Computed values

Al3NSb2 (space group P3m1) | DFT-PBE | a: 3.962 angstrom | unit cell dimension c: 10.11 angstrom | ρ: 4.090 g/cm³ | mean nearest-neighbour distance: 2.308 angstrom | average distance from N to its 4 nearest neighbors: 2.208 angstrom
CoFe (space group Cmmm), (100) surface, 6.9 Å thick film | DFT-PBE | net magnetic moment μ: 2.3 μB/atom
L11 PtCu (space group R-3m), neutral Pt-on-Cu antisite, 32-atom cell, Pt-rich | PET-OMAD-S (machine-learned potential) | formation energy E_f: 0.0 eV
MnP-type palladium monogermanide, (100) surface, 11.4 Å thick film | DFT-PBEsol | density of electronic states g(E) within roughly 0.2 eV on either side of the Fermi level: 0.393 states/eV per atom
ReAg2Cl6 (space group R-3), sheet, 2L | DFT (LDA) | conduction band minimum below the vacuum level: 5.9 eV
Sc2InN3 (space group C2/m), (100) surface, 13.6 Å thick film | DFT-PBE | conduction band minimum below the vacuum level: 3.1 eV
NaInTe2 (space group I4/mcm) | DFT-PBEsol | stiffness matrix element C11: 26.93 GPa | stiffness matrix element C12: 26.91 GPa | stiffness matrix element C13: 10.36 GPa | stiffness matrix element C33: 66.63 GPa | stiffness matrix element C44: 9.17 GPa
Ca2NH (calcium nitride hydride) (space group P-3m1), (10-10) surface, 15.0 Å thick film | DFT (LDA) | conduction band minimum below the vacuum level: 1.6 eV
fluorite-type purple plague, (111) surface, 10.4 Å thick film | DFT-r2SCAN | workfunction: 4.2 eV
PtPb4 (space group Ccce) | DFT-PBEsol (remark: doubtful) | density of electronic states g(E) within roughly 0.4 eV on either side of the Fermi level: 0.498 states/eV per atom
ordered Zr0.5Ti0.5N (space group R-3m), neutral vacant zirconium site (Va_Zr), 28-atom supercell, referenced to the pure elements | PET-MAD-S 1.6 (machine-learned potential) | formation energy E_f: 2.6 eV
AlN (space group F-43m), neutral Li interstitial, 32-atom cell, Al-rich | DFT-PBE (remark: doubtful: it includes the strain energy of another functional's geometry) | formation energy E_f: 2.7 eV
cubic palladium diselenide | DFT-PBE | a: 6.268 angstrom | ρ: 7.131 g/cm³ | mean nearest-neighbour distance: 2.501 angstrom | shortest interatomic contact: 2.438 angstrom; vs experimental value: PdSe2 (distorted pyrite-type orthorhombic, Pbca): density = 6.77 g/cm³
alpha-tin monosulfide (space group Pnma), (110) surface, 5.7 Å thick film | PBE0@PBE | IP: 6.0 eV; vs experimental value: SnS (Pnma): ionisation energy = 4.71 eV (single crystal, 300 K, XPS)
wurtzite indium phosphide (space group P6_3mc), (10-10) surface, 10.8 Å thick film | DFT-HSE06 | IP: 5.5 eV; vs experimental value: InP (F-43m): ionisation energy = 5.7 eV (photoemission threshold)
Ga8Te4SeS3 (space group P3m1) | PBE+D3(BJ) | ρ: 4.955 g/cm³ | mean nearest-neighbour distance: 2.484 angstrom | a: 3.872 angstrom | unit cell dimension c: 32.09 angstrom | average distance from Se to its 3 nearest neighbors: 2.506 angstrom | average distance from S to its 3 nearest neighbors: 2.429 angstrom
lautite (CuAsS) | MACE-MPA-0 (machine-learned potential) | V/N: 20 Å³ per atom; vs experimental value: volume = 19.37 Å³/atom (diffraction)
Si2GeP4 (space group P2_1/m) | PET-OMAD-S (machine-learned potential) | enthalpy of formation: 0.1 eV atom⁻¹
Cs2Os4O11N (space group C2), middle pair | DFT-r2SCAN | a: 10.14 angstrom | lattice parameter b: 10.16 angstrom | unit cell dimension c: 10.15 angstrom | minimum distance between the two nitrogen atoms: 3.311 angstrom
Cu2HgI4 (copper(I) tetraiodomercurate(II)) (space group P-42m) | DFT-PBEsol | V/N: 32 Å³ per atom; vs experimental value: volume = 32.40 Å³/atom (diffraction)
Ge (germanium), (001) surface, H-capped slab of thickness 10.1 Å | DFT-HSE06 | conduction band minimum below the vacuum level: 3.3 eV
NiAl2 (space group P2_1/m), (010) surface, 5.6 Å thick film | DFT-PBE | mean nearest-neighbour distance: 2.376 angstrom | geometric slab thickness excluding atomic radii: 4.274 angstrom | shortest interatomic contact: 2.340 angstrom
CaMg2Bi2, (11-20) film, about 10 Å thick, with arsenic in place of the outermost bismuth | DFT-HSE06 | IP: 4.2 eV
TiTaNbO6 (space group C2/m), neutral niobium on the tantalum site (Nb_Ta) (site 1 of 2), 36-atom supercell, referenced to the pure elements | DFT-PBEsol | formation energy E_f: 0.6 eV
HfTi2C3 (space group P-3m1), hafnium-site scandium (Sc_Hf), substituted fraction x = 1/4 | TPSS | density of electronic states g(E) within roughly 0.4 eV on either side of the Fermi level: 0.172 states/eV per atom
InGa4AlP6 (space group P3m1), gallium-site iron (Fe_Ga) (site 1 of 4), substituted fraction x = 1/12 | MACE-MPA-0 (machine-learned potential) | substitutional energy: 1.4 eV
AuCuAl2 (space group P2_1/m), (100) surface, 6.2 Å thick film | DFT-PBEsol | workfunction: 4.4 eV
Ga2SeS (space group P63mc), sheet, 4 layers | HSE06@PBE | calculated minimum direct band gap: 2.092 eV
Fe2CoNi (space group Pmmm), (110) surface, 6.2 Å film | DFT-PBEsol (remark: doubtful: it includes the strain energy of another functional's geometry) | specific surface energy: 2.7 J/m^2
α-Ga2O3 (space group R-3c), (0001) surface, 6.7 Å film | PET-OMat-S (machine-learned potential) | specific surface energy: 0.8 J/m^2
Ruddlesden–Popper Sr3Ti2O7 (space group I4/mmm), strontium-site yttrium (Y_Sr) (12-fold site), substituted fraction x = 1/6 | DFT-PBE | substitutional energy: -0.1 eV
KNa3I4 (space group Pm-3m), Se substituting for I (next to 6 Na), 1 in 16 | HSE06+D3(BJ) (remark: doubtful: differences from other cells or methods may come from unequal k-meshes, smearings or other settings) | calculated widest gap in the density of states around EF: 2.825 eV | calculated HOMO-LUMO gap: 1.387 eV